Computed values

orthorhombic bismuth tantalate by r²SCAN0 → volume per atom 13.6 Å³ per atom [experiment: volume 13.72 Å³/atom (diffraction)]
double perovskite Ba2NiMoO6 (110) [Fm-3m], on: anion by r²SCAN+U → E_ads(H) on an anion -1.05 eV